LiBi (P4/mmm) | r2SCAN+SOC | calculated E<sub>gap</sub>: 0.00 eV [lab value: band gap = 0 eV (a metal, no gap)]